Calculated properties

formula	space group	method	result	measured
shortite Na₂Ca₂C₃O₉	-	r2SCAN	shear modulus 36.1 GPa; Young's modulus 92.0 GPa; Poisson ratio 0.28; density 2.64 g/cm³; hydrostatic bulk modulus 66.4 GPa; universal anisotropy index 0.41	density = 2.61 g/cm³ (shortite, X-ray), bulk modulus = 56.6 GPa (single crystal, single-crystal X-ray diffraction to 14 GPa)
MoTiBa₂O₆	I4/mmm	r2SCAN+U	distance to the next valence band of its spin 0.00 eV	-
Sn₆PdCa₂	Amm2	r2SCAN	width of hyperbolic range 0.00 eV; mean interband ε2 from 800 to 2500 nm 34	-
Ra3EuTa2O9	P-3m1	r2SCAN	nearest neighbours (Ta–O) 1.93 Å; nearest neighbours (Eu–O) 2.38 Å; nearest neighbours (Ra–O) 2.97 Å	-
Sn3VBr8	R-3m	r2SCAN+U+rVV10	formation energy -0.87 eV/atom	-
Mn₂Sr₃O₆	I4/mmm	r2SCAN+U	field gradient Vzz (Mn) -5.68 ×10²¹ V/m²; field gradient's asymmetry (Mn) 0.00; quadrupole coupling size (Mn) 45.3 MHz; highest NQR line (Mn) 13.6 MHz	-
V₃Te	Pm3̄n	r2SCAN	mean Bader basin volume (V) 11.8 Å³; mean Bader basin volume (Te) 22.7 Å³	-
W₄YNa₅O₁₆	I4₁/a	r2SCAN	mean Bader basin volume (Na) 8.8 Å³; mean Bader basin volume (Y) 12.0 Å³; mean Bader basin volume (W) 10.6 Å³; mean Bader basin volume (O) 16.6 Å³	-
Mn₄MgO₄F₆	P1	r2SCAN+U	mean Bader basin volume (Mg) 4.8 Å³; mean Bader basin volume (Mn) 8.0 Å³; mean Bader basin volume (O) 12.8 Å³; mean Bader basin volume (F) 14.0 Å³	-
Mo₂WTa₂Si₃	Ibam	r2SCAN	mean Bader charge (Ta) 0.95 e; mean Bader charge (W) 0.05 e; mean Bader charge (Mo) 0.30 e; mean Bader charge (Si) -0.85 e	-
Pd₂NdO₄	I4₁/a	r2SCAN	reflectance (450 nm) 28 %; reflectance (550 nm) 21 %; reflectance (633 nm) 15 %; reflectance (650 nm) 14 %	-
In₂SiSeS₂	P1̄	r2SCAN+rVV10 shifted to the HSE06 gap	refractive index at 589 nm (at 38° from a) 3.26; refractive index at 589 nm (at 26° from c) 3.72; refractive index at 589 nm (at 50° from b) 4.14	-
ordered Rb₀.₅Na₀.₅At	R3̄m	HSE06	calculated least direct gap 3.62 eV; calculated band gap with spin-orbit coupling 2.66 eV; calculated least direct gap with spin-orbit coupling 2.66 eV	-
AgAsOF₄	P2₁/c	r2SCAN	gap slope with pressure -22.4 meV/GPa; calculated gap slope with log volume 0.74 eV; calculated least direct gap slope with log volume 0.74 eV; hydrostatic bulk modulus 32.9 GPa	-
Sr₂Ba₂Sb₃	C2/m	r2SCAN+rVV10	electron mass (at 15° from c) 0.42 m_e; electron mass (along b) 0.85 m_e; electron mass (at 15° from the normal to the bc plane) 2.6 m_e	-
Ba2Pd5Pt5	Pmmm	r2SCAN	electrons per atom (filled shells, Ba 5p) 6.0; band centre from the Fermi level (filled shells, Ba 5p) -12.64 eV; electrons per atom (filled shells, Pd 4d) 9.3; band centre from the Fermi level (filled shells, Pd 4d) -2.54 eV; electrons per atom (filled shells, Pt 5d) 9.0; band centre from the Fermi level (filled shells, Pt 5d) -2.88 eV	-